{"formula": "Ag₅Au₂", "sg": "C2/m", "xc": "r²SCAN", "cell volume per atom [Å^3/atom]": 17}
{"formula": "Ca₂CdO₃", "sg": "Immm", "xc": "LDA", "cell volume per atom [Å^3/atom]": 13}
{"formula": "Ag₂PdO₂", "sg": "Immm", "case": "-1% biaxial strain in the (010) plane", "xc": "LDA", "cell volume per atom [Å^3/atom]": 13, "observed": "unstrained Ag2PdO2 (Immm): volume = 13.56 Å³/atom (diffraction)"}
{"formula": "Ga₄AlInN₆", "sg": "R3", "xc": "HSE06", "cell volume per atom [Å^3/atom]": 12}
{"formula": "In₆S₇ (hexaindium heptasulfide)", "sg": "P2₁/m", "xc": "r²SCAN", "cell volume per atom [Å^3/atom]": 23, "observed": "volume = 22.86 Å³/atom (diffraction)"}
{"formula": "Y₄ZnPdAu₂Al₈", "sg": "Cm", "case": "+1.5% uniaxial strain along [001]", "xc": "PBEsol", "cell volume per atom [Å^3/atom]": 19}
{"formula": "InAl₅P₃Sb₃", "sg": "P3m1", "xc": "mBEEF", "cell volume per atom [Å^3/atom]": 25}
{"formula": "LaInWO6", "sg": "P312", "xc": "r²SCAN", "cell volume per atom [Å^3/atom]": 14}